Simulation summary

Au(AsF6)F (space group #74) was studied in HSE, where its high-frequency relative permittivity equals 2.26, its index of refraction equals 1.50, its double refraction equals 0.217, its reflectivity below the band gap equals 0.040 and its α_e equals 10.1 Å³ per formula unit. BaSrGeO4 (space group #19) was studied in HSE, where its high-frequency relative permittivity equals 3.27, its index of refraction equals 1.81, its double refraction equals 0.034, its reflectivity below the band gap equals 0.083 and its α_e equals 11.3 Å³ per formula unit. Within HSE, RbErO2 (space group #166) is found to have a high-frequency relative permittivity of 3.32, an index of refraction of 1.82, a double refraction of 0.080, a reflectivity below the band gap of 0.085 and an α_e of 6.91 Å³ per formula unit. Cu(PF6)F (space group #74) was studied in r2SCAN and HSE06, where its high-frequency relative permittivity equals 1.92, its ionic contribution to the dielectric constant equals 2.97, its index of refraction equals 1.39, its double refraction equals 0.066, its reflectivity below the band gap equals 0.026 and its α_e equals 6.54 Å³ per formula unit. Within r²SCAN, Ba4Ir3NbO12 (space group #166) is found to have a high-frequency relative permittivity of 7.59, an ionic contribution to the dielectric constant of 18.6, an index of refraction of 2.75, a double refraction of 0.998, a reflectivity below the band gap of 0.218 and an α_e of 45.3 Å³ per formula unit. Within r²SCAN, CsKNa2Li12Si4O16 (space group #87) is found to have a high-frequency relative permittivity of 2.63, an ionic contribution to the dielectric constant of 7.12, an index of refraction of 1.62, a double refraction of 0.011, a reflectivity below the band gap of 0.056 and an α_e of 32.3 Å³ per formula unit. rubidium cobalt trifluoride (space group #63) was studied in r2SCAN+U and HSE06, where its high-frequency relative permittivity equals 2.30, its ionic contribution to the dielectric constant equals 4.12, its index of refraction equals 1.52, its double refraction equals 0.009, its reflectivity below the band gap equals 0.042 and its α_e equals 5.26 Å³ per formula unit. In experiments on RbCoF3 (Pm-3m), the electronic permittivity is 2.18 (infrared reflectivity fit) and the refractive index is 1.511 (at 589 nm). Within r²SCAN, CuPt-ordered Ga2AsP (space group R3m) is found to have a high-frequency relative permittivity of 10.3, an ionic contribution to the dielectric constant of 2.02, an index of refraction of 3.21, a double refraction of 0.003, a reflectivity below the band gap of 0.276 and an α_e of 15.5 Å³ per formula unit.